DFT results

Formula	Space group	Case	measured	Theory	Remark	Result
ilmenite NaSbO3	R-3	(11-20) surface, 8.0 Å film	-	DFT (r2SCAN)	-	CBM depth below vacuum 4.7 eV
RuCoNi3Al5	Amm2, orthorhombic	-	-	DFT-PBE	-	formation energy -0.7 eV/atom
Hf2ZrC3	P-3m1, trigonal	(10-10)-oriented surface, thickness t = 11.3 Å	-	PET-OMAD-S (machine-learned potential)	-	surface energy 3.9 J/m²
MgCoGeO4	Imma, orthorhombic	neutral magnesium-on-cobalt antisite defect, supercell of 28 atoms	-	BLYP	doubtful	calculated max. energy gap near EF 0.644 eV
Si3Ge2Sn	P3m1	-	-	SevenNet-l3i5 (machine-learned potential)	without LO-TO splitting	ω_max(Γ) 427 cm-1
SnHfGe2	R3m, rhombohedral	arsenic substituting for germanium (next to 3 Hf and 1 Sn), 12.5% As doping	-	DFT (r2SCAN)	-	average DOS within approximately ±0.4 eV of the Fermi level 0.240 states/eV per atom
Ga2AlP3	C222, orthorhombic	-	-	rSCAN	-	calculated max. energy gap near EF 1.932 eV; calculated energy gap between occupied and unoccupied states 1.932 eV
NaLiSrGeS4	I-4, tetragonal	-	-	DFT-PBEsol	-	formation energy -1.2 eV/atom
ordered Sn0.2Ge0.8S0.2Te0.8	Cm, monoclinic	bromine substituting for tellurium (site 4 of 4), 1-in-12 replacement	-	DFT (LDA)	-	calculated max. energy gap near EF 0.282 eV; calculated energy gap between occupied and unoccupied states 0.000 eV
Sc4CuAgAl2	P4/mmm, tetragonal	-	-	SevenNet-l3i5 (machine-learned potential)	-	V/N 20 Å³ per atom
ordered Sb2Te2.5Se0.5	P1, triclinic	neutral native tellurium interstitial, supercell of 30 atoms	-	DFT-PBEsol	-	largest displacement of a host atom 1.415 angstrom
Na5LiF6	P-3m1, trigonal	neutral sodium vacancy defect (site 3 of 3), supercell of 36 atoms	-	DFT-PBE	doubtful	net spin magnetization integrated over the cell 1 Bohr magnetons
TaW3C4	Pm-3m, cubic	-	-	PET-OMAD-S (machine-learned potential)	-	V/N 10 Å³ per atom
Al2NP	P3m1	(11-20) surface, 6.9 Å film	-	rSCAN	doubtful: it includes the strain energy of another functional's geometry	surface energy 0.4 J/m²
InTe	R3m	sheet, 2 layers	-	RPBE+D3	-	ionization potential 5.0 eV
RuPt	P-6m2	(11-20) surface, 8.2 Å film	-	DFT (r2SCAN)	-	work function Φ 5.0 eV
TaNbO3	Cm, monoclinic	-	-	DFT (LDA)	-	formation energy -2.8 eV/atom
ordered VMo4Ge1.5Si1.5	C2, monoclinic	-	-	r2SCAN+rVV10	-	average DOS within approximately ±0.4 eV of the Fermi level 0.592 states/eV per atom
In2Al2AsSb3	R3m	Cd substituting for In (site 1 of 2), 1 in 8	-	vdW-DF-C09	doubtful: it includes the strain energy of another functional's geometry	substitution energy 0.5 eV
Sn3SiGe2C6	Cm, monoclinic	boron substituting for germanium, 1-in-6 replacement	-	DFT-PBE	-	substitution energy 1.9 eV
iron palladium	P63/mmc, hexagonal	-	-	PET-OMat-S (machine-learned potential)	-	formation energy 0.0 eV/atom
InGaN2	Pmn21	-	-	PET-OMat-S (machine-learned potential)	-	compression modulus 138 GPa
rutile germanium dioxide	P42/mnm, tetragonal	(100)-oriented surface, thickness t = 6.6 Å	-	LAK	-	ionization potential 8.9 eV
Hf2Te3S3	-	neutral Hf vacancy (7-fold site) in a sheet, under +1% of biaxial strain in its plane, 32-atom cell	-	DFT (r2SCAN)	-	work function Φ 4.8 eV
Hf2CuAl3	Cm, monoclinic	-	-	DFT-PBEsol	-	cell length a 9.707 angstrom; b 4.290 angstrom; unit-cell parameter c 6.217 angstrom; D_calc 8.345 g cm⁻³; mean NN distance 2.592 angstrom; lattice angle β of the conventional cell 129.6 deg
BaLiAgGeSe4	I-4, tetragonal	-	-	DFT-PBEsol	-	direction-averaged hole mass mh (harmonic mean) 0.560 m_0; Hill shear modulus 16.46 GPa; Young's modulus (Voigt–Reuss–Hill average) 43.30 GPa; highest Γ-point phonon frequency of the simulation cell 320.0 cm-1; BaAg2GeSe4–BaLi2GeSe4 mixing energy (I222 endmembers as reference) 3.204 meV per atom; Poisson's ratio νH in the Hill approximation 0.316
rock-salt SnP	Fm-3m	Bi substituting for Sn, 1 in 16	-	DFT-PBEsol	-	substitution energy 0.5 eV
cubic cesium lead bromide	-	-	volume = 40.45 Å³/atom (diffraction)	DFT (r2SCAN)	-	V/N 42 Å³ per atom
TiSeTe	P3m1	sheet, 2 layers	-	DFT (LDA)	-	average DOS within approximately ±0.2 eV of the Fermi level 0.439 states/eV per atom
NaAu2	I41/amd, tetragonal	neutral gold vacancy defect, -0.5% biaxial (001) strain, 24-atom supercell, Na-rich conditions	-	DFT-PBE	-	defect formation energy 0.4 eV
B20 nickel monosilicide	P213, cubic	(001)-oriented surface, thickness t = 4.5 Å	NiSi (Pnma): work function = 4.84 eV (approximate value)	DFT (LDA)	-	work function Φ 4.9 eV
LiBaGaP2	I-4m2	(100) surface, 7.9 Å film	-	DFT-PBE	-	ionization potential 3.8 eV